Calculated properties

According to MACE-MPA-0 (machine-learned potential), NbVNa2O6 (Fm-3m) has a lowest optical-branch frequency at the BZ center (negative for an imaginary mode) of -228.7 cm⁻¹.

According to rev-vdW-DF2, SiC (P3m1) has an a-axis length of 2.796 Å, a c of 9.814 Å, a mass density of 3.007 g cm⁻³, an average nearest-neighbor distance of 1.794 Å, a minimum first-shell distance around Si of 1.768 Å and a distance from Si to its farthest first-shell neighbor of 1.980 Å. When SiC (phase not stated) is measured, the density is 3180 kg/m³, or 3.18 g/cm³.

At the PBEsol+D3 level, berndtite (SnS2) (P-3m1) (biaxially strained by +0.8% in the (0001) plane) shows a harmonic average of the effective mass of holes over crystal directions of 0.586 m_e, a strain energy of 1.252 meV atom⁻¹ and a mean biaxial stress (tension positive) of 1.183 GPa.

At the GLLB-SC level, a sheet of ReWNbS6 (biaxially strained in plane by +1.2%) shows a harmonic average of the effective mass of holes over crystal directions of 3.010 m_e.

According to LDA, Li2BiH5 (I4/m) has an average nearest-neighbor distance of 1.865 Å and an average distance from the H site to its 2 nearest neighbors of 1.863 Å.

At the PBEsol level, tetragonal WO3 (P4/nmm) shows a bulk modulus B0 of 187 GPa. Experimentally, WO3 (P21/c) has a bulk modulus of 27 GPa.

According to PBE+D3(BJ), CsCNS (Pnma) (+1% biaxial strain in the (001) plane) has a calculated min. direct gap of 4.251 eV.

According to r2SCAN, NbInCS (R3m) has an electron band mass of 0.91 m_e.

At the r2SCAN level, Zr2Hf3N5 (C2/m) (-1% axial strain in the [100] direction) shows an a-axis length of 10.55 Å, a lattice parameter b of 3.217 Å, a c of 7.896 Å, a mass density of 11.20 g cm⁻³, an average nearest-neighbor distance of 2.241 Å and a minimum first-shell distance around N of 2.212 Å.

At the WC level, SnSi4C2Ge3 (Cm) (+1% uniaxial strain along [001]) shows a density of electronic states g(E) within roughly 0.2 eV on either side of the Fermi level of 0.123 states/eV per atom.

According to PBE, δ2-MoN (-0.75% axial strain in the [1-100] direction) has a density of electronic states g(E) within roughly 0.2 eV on either side of the Fermi level of 0.485 states/eV per atom, a mean Fermi speed of 6.750 10⁵ m/s, a strain energy of 0.866 meV atom⁻¹ and a uniaxial stress (+ tensile, − compressive) of -3.624 GPa.

According to SevenNet-0 (machine-learned potential), YMoSi (P4/nmm) (remark: doubtful: the cell is unstable against strain in DFT) has a Voigt–Reuss–Hill shear modulus of 26.58 GPa, a Hill-averaged Young's modulus of 72.21 GPa, an elastic constant C11 of 106.4 GPa, an elastic constant C12 of 85.13 GPa, an elastic constant C13 of 62.29 GPa and an elastic constant C33 of 132.3 GPa.

At the PBEsol level, InGaAsSb (R3m) shows an a-axis length of 4.316 Å, a c of 21.13 Å, a mass density of 5.572 g cm⁻³ and an average nearest-neighbor distance of 2.549 Å.

At the PBEsol level, TiCaCl5 (C2/c) shows a net magnetic moment μ of 0.14 μB/atom.

At the HSE06 level, BaTiO3 (Pm-3m) (on the lattice of PbTiO3) shows a calculated min. direct gap of 3.355 eV. As measured, unstrained BaTiO3 (Pm-3m) has a band gap of 3.41 eV (thermal gap from high-temperature equilibrium conductivity (above 600 C), conductivity minimum vs PO2).

At the PET-OMAD-S (machine-learned potential) level, Co9S8 (Fm-3m) (+1% biaxial strain in the (001) plane) shows a mean atomic volume of 13.3 Å³ per atom. In the lab, unstrained Co9S8 (Fm-3m) shows a volume of 14.39 Å³/atom (diffraction).

At the HSE06 level, TiZrHf2O8 (P-42m) (biaxially strained by -1% in the (001) plane) shows a calculated min. direct gap of 5.251 eV.

According to LDA, P2TaNbO8 (I-4m2) has a density of electronic states g(E) within roughly 0.4 eV on either side of the Fermi level of 0.650 states/eV per atom.

According to r2SCAN+rVV10, Fe2ThH2 (P6/mmm) has a mean atomic volume of 12.0 Å³ per atom.

At the PBEsol level, SnSi6C7 (R3m) (+1.5% uniaxial strain along [1-100]) shows a strain energy of 3.089 meV atom⁻¹ and a uniaxial stress (+ tensile, − compressive) of 5.996 GPa.

At the LDA level, Mn2LiTe4 (Fd-3m) (ferromagnetic) shows a density of electronic states g(E) within roughly 0.4 eV on either side of the Fermi level of 0.630 states/eV per atom and a largest atomic spin magnetic moment of 3.332 Bohr magnetons.

At the PBEsol level, LuCsS2 (P63/mmc) (+3% equibiaxial strain in (0001), other strain components zero) shows a strain energy of 15.19 meV atom⁻¹ and a mean biaxial stress (tension positive) of 2.991 GPa.

At the PBE level, Ti2ZrHfSi8 (Cm) (biaxially strained by -0.5% in the (001) plane) shows a density of electronic states g(E) within roughly 0.4 eV on either side of the Fermi level of 0.276 states/eV per atom, a strain energy of 0.819 meV atom⁻¹ and a mean biaxial stress (tension positive) of -1.594 GPa.

At the SevenNet-l3i5 (machine-learned potential) level, Bi3AsO7 (P-1) (biaxially strained by +0.5% in the (001) plane) shows a strain energy of 0.309 meV atom⁻¹ and a mean biaxial stress (tension positive) of 0.665 GPa.